HSE06 hybrid DFT run on Li3PSeS3 [Cm, no. 8], Cl substitutional on Se (Cl_Se), site fraction 1/8 finished: theoretical energy gap between occupied and unoccupied states = 1.774 eV, net spin magnetic moment per cell = 1 μ_B, largest atomic spin magnetic moment = 0.285 μ_B
DFT (PBE) run on CdZnBe2Se3Te [Pmm2, no. 25] (remark: doubtful) finished: static dielectric constant = 10.5
DFT (PBE) run on BaSi2 [P6/mmm] (remark: doubtful: it includes the strain energy of another functional's geometry) finished: enthalpy of formation = -0.32 eV/atom; vs measured: BaSi2 (Pnma): formation enthalpy -36.6 kcal/mol, or -0.529 eV/atom (298 K)
DFT (PBE) run on (11-20) SnGe3 surface [P3m1, no. 156], 8.3 Å thick hydrogen-passivated film finished: theoretical Eg = 1.15 eV
HSE06 hybrid DFT run on GeBi2S2Te2 [R3m, no. 160], 2D sheet, 1 ML (remark: doubtful: the step to a band edge, which was taken from another method's bands, may not hold here) finished: valence band maximum below the vacuum level = 5.41 eV
PBE+D4 run on Li3PSe2S2 [Fmm2, no. 42] finished: direction-averaged hole mass mh (harmonic mean) = 0.996 m_e, ΔH_mix relative to Li3PS4 (I-42m) and Li3PSe4 (I-42m) = 4.399 meV per atom
PBEsol+SOC run on Re2C [P63/mmc], (10-10) surface, 5.0 Å film finished: N(E) within ~0.2 eV of EF = 0.666 states/eV per atom
PBEsol+D3(BJ) run on ε-InSe, 2D sheet, 1 ML finished: valence band maximum below the vacuum level = 5.83 eV
DFT-LDA run on BiTeCl [P6_3mc, no. 186], 2D sheet, 1 ML (remark: doubtful) finished: valence band maximum below the vacuum level = 7.07 eV
SevenNet-0 (machine-learned potential) run on cubic TiCaO3, neutral missing O atom (v_O), 40-site supercell, all Δμ = 0 relative to the elemental phases finished: E_f = 4.72 eV
PET-OMat-S (machine-learned potential) run on WN [P63mc], neutral N vacancy, 36-atom cell, N-rich finished: E_f = 1.69 eV
DFT (PBEsol) run on MoW2N3 [Amm2, no. 38], P substitutional on N (P_N) (next to 4 Mo and 2 W), +1% biaxial strain in the (001) plane ({10-10} of the parent hexagonal lattice), 16.7% P doping finished: N(E) within ~0.4 eV of EF = 0.507 states/eV per atom
DFT (PBE) run on (100) NbTa2Ti3C6 surface [C2/m, no. 12], 14.0 Å thin film finished: N(E) within ~0.2 eV of EF = 0.365 states/eV per atom
HSE06@PBE run on SnO [Pmn2_1, no. 31], 2D sheet, thickness of 4 layers finished: theoretical Eg = 2.31 eV; vs measured: SnO (P4/nmm): optical gap 4.2 eV (nanostructure, 1 layer, electron energy-loss onset)
PET-OMat-S (machine-learned potential) run on InBP2 [R3m, no. 160], Pb substitutional on In (Pb_In), site fraction 1/7 finished: substitution energy = 1.24 eV
PBE0@PBE run on HfSSe [P-3m1, no. 164], 2D sheet, thickness of 2 layers (remark: doubtful) finished: conduction band minimum below the vacuum level = 4.36 eV
DFT (PBEsol) run on (001) Cu2LiF5 surface [Cmcm, no. 63], 9.7 Å thin film finished: net spin moment = 0.25 Bohr magnetons per atom
rev-vdW-DF2 run on Janus SnSSe [P3m1] finished: volume per atom = 24.6 Å³ per atom
DFT (PBE) run on ZnCd3SSe3 [R3m, no. 160], neutral missing Zn atom (v_Zn), supercell size: 32 atoms finished: average outward movement of the atoms coordinating the defect site = -0.045 Å, largest host-atom relaxation distance = 0.108 Å
DFT (PBE) run on Al2GaP2As [P3m1] finished: unit-cell parameter a = 3.947 Å, c-axis lattice parameter = 9.668 Å
HSE06 hybrid DFT run on Al2PAs [P3m1], (11-20) surface, 7.9 Å film finished: valence band maximum below the vacuum level = 6.13 eV
PW91 run on NbS2, neutral missing Nb atom (v_Nb) in a sheet, supercell size: 36 atoms finished: work function φ = 6.14 eV
PBE0@PBE run on zinc-blende GaN [F-43m], (110) surface, 11.3 Å film finished: valence band maximum below the vacuum level = 6.97 eV; vs measured: GaN (P63mc): ionisation energy 7.5 eV (p-type; sum of electron affinity and band gap)
DFT (PBE) run on (100) Al3N2As surface [Imm2, no. 44], 4.9 Å thin film finished: mean nearest-neighbor separation = 1.956 Å, vertical distance between the film's topmost and bottommost nuclei = 4.460 Å, minimum distance between any two atoms = 1.828 Å